Computed values

Calculations on strontium lanthanum silver phosphide (SrLaAg2P2) [P-3m1] with r2SCAN yield a density of 6.072 g/cm^3, an average nearest-neighbor distance ⟨d_NN⟩ of 2.760 angstrom, a unit-cell parameter a of 4.350 angstrom, a c lattice constant of 8.415 angstrom and a P-site bond length averaged over the 3 nearest neighbours of 2.512 angstrom.
Calculations on aluminum gallium selenide (AlGa3Se6) [Cm] with r2SCAN yield a density of 4.199 g/cm^3, an average nearest-neighbor distance ⟨d_NN⟩ of 2.380 angstrom, a unit-cell parameter a of 13.16 angstrom, a b-axis lattice constant of 7.128 angstrom, a c lattice constant of 7.100 angstrom and a β angle of the conventional unit cell of 122.5 °.
With r2SCAN, we obtain for LaS2 [Immm] a density of 4.211 g/cm^3, an average nearest-neighbor distance ⟨d_NN⟩ of 2.584 angstrom, a unit-cell parameter a of 4.240 angstrom, a b-axis lattice constant of 5.588 angstrom, a c lattice constant of 13.52 angstrom and a nearest-neighbor distance averaged over S atoms of 2.465 angstrom. Experiment gives LaS2 (phase not stated) a density of 4.83 g/cm³ (293 K).
With r2SCAN, we obtain for Ni3CuPt2 intermetallic [C2/m] a density of 13.81 g/cm^3, an average nearest-neighbor distance ⟨d_NN⟩ of 2.572 angstrom, a unit-cell parameter a of 4.568 angstrom, a b-axis lattice constant of 7.913 angstrom, a c lattice constant of 4.455 angstrom and a β angle of the conventional unit cell of 109.8 °.
Calculations on H2ScBr5 [P1] with r2SCAN+D3(BJ) yield a density of 3.616 g/cm^3, an average nearest-neighbor distance ⟨d_NN⟩ of 1.907 angstrom, a unit-cell parameter a of 5.264 angstrom, a b-axis lattice constant of 6.655 angstrom, a c lattice constant of 6.711 angstrom and a Sc-site bond length averaged over the 4 nearest neighbours of 2.596 angstrom.
Calculations on zirconium tungsten carbide (Zr2WC2) [R3m] with r2SCAN yield a density of 9.291 g/cm^3, an average nearest-neighbor distance ⟨d_NN⟩ of 2.230 angstrom, a unit-cell parameter a of 3.233 angstrom, a c lattice constant of 23.11 angstrom and an avg. 1NN shell distance (Zr site) of 2.319 angstrom.
Calculations on NbAu [Pmma] with r2SCAN yield a density of 13.90 g/cm^3, an average nearest-neighbor distance ⟨d_NN⟩ of 2.858 angstrom, a unit-cell parameter a of 4.692 angstrom, a b-axis lattice constant of 2.858 angstrom, a c lattice constant of 5.163 angstrom and an Au-site bond length averaged over the 12 nearest neighbours of 2.903 angstrom.
With r2SCAN, we obtain for bismuth selenide (Bi2Se3) [R-3c] a density of 6.906 g/cm^3, an average nearest-neighbor distance ⟨d_NN⟩ of 2.928 angstrom, a unit-cell parameter a of 7.440 angstrom, a c lattice constant of 19.71 angstrom and a Se-site bond length averaged over the 4 nearest neighbours of 2.943 angstrom. Experimentally, Bi2Se3 (R-3m) has a density of 7500 kg/m³.
Calculations on ruthenium molybdenum nitride (Ru2Mo3N5) [P-6m2] with PBEsol yield a density of 9.286 g/cm^3, an average nearest-neighbor distance ⟨d_NN⟩ of 2.091 angstrom, a unit-cell parameter a of 2.840 angstrom, a c lattice constant of 14.34 angstrom and a Ru-site bond length averaged over the 6 nearest neighbours of 2.268 angstrom.
With r2SCAN, we obtain for Ti3Mo3RhCu intermetallic [R3] a density of 8.249 g/cm^3, an average nearest-neighbor distance ⟨d_NN⟩ of 2.523 angstrom, a unit-cell parameter a of 6.960 angstrom, a c lattice constant of 8.607 angstrom and a Rh-site bond length averaged over the 12 nearest neighbours of 2.759 angstrom.
With HSE06, we obtain for Ba3CaTa2O9 [P-3m1] a density of 7.229 g/cm^3, an average nearest-neighbor distance ⟨d_NN⟩ of 2.177 angstrom, a unit-cell parameter a of 5.901 angstrom, a c lattice constant of 7.297 angstrom and a Ca-site bond length averaged over the 6 nearest neighbours of 2.271 angstrom. When it is measured, a = 5.903, c = 7.274 Å (powder, time-of-flight neutron diffraction).
With r2SCAN, we obtain for hafnium tantalum palladium antimonide (HfTaPdSb3) [I212121] a density of 10.84 g/cm^3, an average nearest-neighbor distance ⟨d_NN⟩ of 2.855 angstrom, a unit-cell parameter a of 5.505 angstrom, a b-axis lattice constant of 5.507 angstrom, a c lattice constant of 16.79 angstrom and an average nearest-neighbor distance around Ta (CN = 9) of 2.932 angstrom.
Calculations on RbCs2PF6 [Fm-3m] with r2SCAN yield a density of 4.088 g/cm^3, an average nearest-neighbor distance ⟨d_NN⟩ of 2.319 angstrom, a unit-cell parameter a of 9.308 angstrom and a P-site bond length averaged over the 6 nearest neighbours of 1.987 angstrom.
Calculations on Sr2SeTe [R-3m] with PBEsol yield a density of 4.815 g/cm^3, an average nearest-neighbor distance ⟨d_NN⟩ of 3.173 angstrom, a unit-cell parameter a of 4.525 angstrom, a c lattice constant of 22.27 angstrom and a Sr-site bond length averaged over the 6 nearest neighbours of 3.206 angstrom.
Calculations on indium aluminum telluride (InAlTe2) [Pnma] with PBEsol yield a density of 5.433 g/cm^3, an average nearest-neighbor distance ⟨d_NN⟩ of 2.751 angstrom, a unit-cell parameter a of 8.221 angstrom, a b-axis lattice constant of 4.369 angstrom, a c lattice constant of 13.51 angstrom and an avg. 1NN shell distance (Te site) of 2.676 angstrom.
Calculations on indium gallium aluminum phosphide (In3GaAlP5) [Cm] with r2SCAN yield a density of 4.220 g/cm^3, an average nearest-neighbor distance ⟨d_NN⟩ of 2.425 angstrom, a unit-cell parameter a of 21.02 angstrom, a b-axis lattice constant of 4.041 angstrom, a c lattice constant of 5.741 angstrom and a β angle of the conventional unit cell of 105.8 °.